KC4ON3H2 (P21/c): calculated and measured properties

Volume. Calculations give 13.21 Å³/atom with r2SCAN+rVV10. In the lab it is 13.88 Å³/atom (298 K, diffraction).